r²SCAN+rVV10 run on Sr2AgS2I2 in I4/mmm finished: volume = 29.2 Å³/atom
HSE06 run on K4ZnAs2 in R-3m finished: calculated band gap Eg = 1.43 eV
r2SCAN run on half-Heusler ZrCoSb in F-43m finished: calculated band gap Eg = 1.22 eV
r²SCAN+rVV10 run on ReTc5Sn2As12 in P-42m finished: enthalpy of formation = -0.25 eV per atom
HSE06 run on monoclinic Ba2BiTaO6 finished: calculated lowest direct bandgap = 3.59 eV, mass density = 8.05 g/cm^3, energy relative to competing phases = 24 meV/atom; vs expt.: Ba2BiTaO6 (R-3): band gap = 3.2 eV (film, 40 nm, optical absorption)
PBEsol run on BaAu4Cd2 in Pnnm finished: direction-averaged CLTE (PBEsol, full QHA, T = 300 K) = 20.2 ppm/°C, magnitude ratio of negative to positive mode contributions to the CTE at 300 K (PBEsol) = 0.0 %, PBEsol-calculated average linear TEC mismatch with a 21 × 10⁻⁶ K⁻¹ target at T = 300 K = 3.7 ppm/°C
HSE06 run on BSBr in Cc finished: calculated band gap Eg = 3.43 eV
r2SCAN run on Bi2(IO3)3(IO4) in P212121 (remark: without LO-TO splitting) finished: highest Γ-point phonon frequency = 813 1/cm